DFT results

crystal  space group  system  theory  volume per atom [Å³ per atom]  observed
CoNi3  Cmmm, orthorhombic  -  PET-OMat-S (machine-learned potential)  10.8  -
cubic SrZrO3  Pm-3m  at 2.5 GPa  DFT-LDA  13.6  SrZrO3 (Pnma) at ambient pressure: volume 13.79 Å³/atom (diffraction)
ordered Ga0.8Al0.2P  R3m, rhombohedral  -  SevenNet-0+D3(BJ) (machine-learned potential)  20.2  -
AuAsO2  R-3m, rhombohedral  -  DFT (PBEsol)  14.2  -